Calculations on cubic SrVO3 [Pm-3m] with r2SCAN yield a ρ of 5.47 g/cm^3, a cohesive energy per atom of 6.04 eV/atom and a Fermi-level density of states of 0.273 per eV per atom.

Calculations on vacancy-ordered double perovskite Cs2SnBr6 [Fm-3m] with rev-vdW-DF2 yield a formation energy per atom of -1.30 eV/atom.

Calculations on aluminum-doped 4H-SiC with a doping concentration of 10^18.3 cm⁻³, annealed at 1200 °C after growth at 1700 °C, an anion share of 0.5 and a hydrogen pressure of 10^−1 bar with VASP (PBEsol with hybrid band edges) (remark: hydrogen from H2 or its compound with the anion, whichever gives it the lower chemical potential) yield a log10 of the hole concentration in cm⁻³ of 16.09, an acceptor ionization energy EA of 0.354 eV, a compensating charge density (log10 of the value in cm⁻³) of 14.48, a log₁₀ of the solute saturation concentration in cm⁻³ of 19.53 and a solute supersaturation Δμ of -0.868 eV.

Calculations on Ru2TlP2 [I4/mmm] with a learned potential, which relaxed it where DFT didn't yield a relaxed volume (MLIP only) of 19.34 Å^3/atom, a formation energy of the structure optimised solely with a machine-learnt potential of -0.270 eV/atom and an energy relative to competing phases after MLIP-only relaxation of 211 meV/atom.

Calculations on Ba2PdBi [Fm-3m] with r2SCAN+rVV10 yield a cell volume per atom of 34.1 Å^3/atom.

With a fit to the RPA's screening (on r2SCAN's bands), we obtain for Ag3AsS4 [Pmn2_1] a screening parameter μ of 1.25 Å⁻¹.

With r2SCAN, we obtain for Ru2FeSn [Fm-3m] a maximum local magnetic moment of 3.35 μ_B, a saturation magnetisation μ_0M_s of 0.86 T and a magnitude of the spin polarisation P at the Fermi energy of 8 %. Experimentally, it has an ordered moment of 3.16 μB (for Fe, 15 K, neutron powder diffraction) and a saturation moment per atom of 0.825 μB (Heusler, 77 K, in a field of 7 kOe).

With HSE (25% exact exchange in Si, 33% in Ge) defect energies in mass action, we obtain for gallium-doped germanium with a dopant concentration of 10^20.47 cm⁻³, grown at 900 °C under a hydrogen partial pressure of 10^0 bar and subsequently annealed at 725 °C a log10 of the hole concentration in cm⁻³ of 20.47 and a log₁₀ of the solute saturation concentration in cm⁻³ of 20.72.

With r2SCAN, we obtain for Eu2OF2 [P-3m1] a formation energy per atom of -3.59 eV/atom.

With LDA, we obtain for TiNb3S6 [P6_322] a cell volume per atom of 17.0 Å^3/atom.

With our DFT code (PBEsol), we obtain for Si: the Si(001) surface with 1 B, 2 Cl and 3 Si added, structure 1754ae an E_rel (start = 0) of -0.39 eV.

Calculations on Sm2Hf2O7 pyrochlore with HSE06 (remark: 4f levels left out) yield a calculated direct band gap of 5.22 eV.

With PBE, we obtain for L10 PtZn a ρ of 14.82 g/cm^3, a decomposition energy (negative if stable) of -116 meV/atom, a cohesive energy per atom of 3.88 eV/atom and a Fermi-level density of states of 0.23 per eV per atom.

With r2SCAN+rVV10, we obtain for Sn2P2Se6 [P21/c] a net spin moment of 0.00 μB/atom.

With PBE, we obtain for the (111) facet of La3Al [Pm-3m] a vacuum work function of 3.01 eV.

With r2SCAN, we obtain for coldwellite (Pd3Ag2S) a shear modulus μ of 23 GPa and a Young's modulus E of 66 GPa.